HSE06 hybrid DFT predicts that a neutral oxygen monovacancy (VO) (site 4 of 4) in orthorhombic lanthanum copper oxide La₃CuO₆ in Cmc2₁ (40-atom simulation cell) has a calculated HOMO-LUMO energy gap ΔE_HL of 1.977 eV, a net spin magnetisation per cell of 6 μ_B and a maximum site-projected spin moment of 0.952 μ_B. PBEsol+U predicts that the cubic potassium nickel fluoride K₂NiF₆ (110) surface in Fm3̄m (film thickness 8.6 Å) has an EA of 6.39 eV. r2SCAN meta-GGA gives the (010) surface plane of monoclinic Ni₃Cu intermetallic in C2/m (film thickness 3.7 Å) a DOS within ~0.2 eV of E_F of 0.826 states/eV per atom, a spin polarisation of the electronic states near the Fermi level of -63.64 % and a maximum site-projected spin moment of 0.881 μ_B. r2SCAN meta-GGA gives lanthanum substituting for niobium (LaNb) in WC-type NbN (substitution level 1/18) a DOS within ~0.4 eV of E_F of 0.216 states/eV per atom. r2SCAN+rVV10 gives the (010) surface plane of orthorhombic TaW₃ intermetallic in Immm (film thickness 4.5 Å) a DOS within ~0.2 eV of E_F of 1.128 states/eV per atom. rev-vdW-DF2 gives Cl substituting for S (site 1 of 7) in Nb2Mo2S7Se in P3m1 (1 in 21) a DOS within ~0.4 eV of E_F of 0.351 states/eV per atom. HSE12s gives the (112̄0) surface plane of trigonal SrCaAu₂Zn₂ intermetallic in P3̄m1 (film thickness 9.0 Å) (remark: doubtful: it includes the strain energy of another functional's geometry) a γ_surf of 0.76 J m-2. PET-MAD-S 1.6 (machine-learned potential) gives orthorhombic Rh₂Sn intermetallic in Pnma a formation enthalpy of -0.38 eV atom⁻¹. PET-OMat-S (machine-learned potential) predicts that nickel substituting for chromium (NiCr) in tetragonal Zr₂CrZn intermetallic in P4/mmm (substitution level 1/8) has a substitution energy of -1.00 eV. r2SCAN meta-GGA gives orthorhombic La₂AgAuGa₄ intermetallic in Amm2 a DOS within ~0.4 eV of E_F of 0.360 states/eV per atom, a G_VRH of 41.76 GPa, a Hill Young's modulus E_H of 106.4 GPa, an excess enthalpy over a mechanical mixture of Cmcm LaAuGa₂ and Cmcm LaAgGa₂ of 3.217 meV/atom, a VRH Poisson's ratio of 0.274 and a longitudinal sound speed in the polycrystalline material of 3.984 km s⁻¹. r2SCAN+D3(BJ) predicts that the tetragonal CsO₂ (001) surface in I4/mmm (film thickness 17.9 Å) has a work function φ of 4.33 eV. RS-DDH predicts that Ca substituting for Hf in cotunnite HfO2 in Pnma (1 in 16) has a net spin magnetisation per cell of 2 μ_B. r2SCAN+SOC gives the (001) surface plane of monoclinic Pd₂AuCu₂ intermetallic in C2/m (film thickness 12.9 Å) (remark: doubtful) a DOS within ~0.2 eV of E_F of 0.317 states/eV per atom. SG4 predicts that copper substituting for palladium (CuPd) in trigonal Zr₃PtPd₂Al₃ intermetallic in P31m (substitution level 1/6) has a DOS within ~0.4 eV of E_F of 0.668 states/eV per atom. vdW-DF predicts that Mg2Si in Fm-3m has a G_VRH of 45.50 GPa, a Hill Young's modulus E_H of 106.0 GPa, a single-crystal elastic constant C11 of 114.6 GPa, a single-crystal elastic constant C12 of 21.68 GPa, a single-crystal elastic constant C44 of 44.88 GPa and a VRH Poisson's ratio of 0.165. Measurements on it find a shear modulus of 47.6 GPa (single crystal, isotropic average of measured single-crystal elastic constants), a Young's modulus of 117 GPa, a C11 of 121 GPa (300 K), a C12 of 22 GPa, a C44 of 46.4 GPa and a Poisson's ratio of 0.18. r2SCAN meta-GGA predicts that a neutral rhodium monovacancy (VRh) in a sheet of Ge1 Rh1 Te3 (30 atoms per supercell, pure elements as reference) (remark: doubtful: a missing or small moment may come from starting with too little spin, or none) has a ΔE_f of 3.08 eV.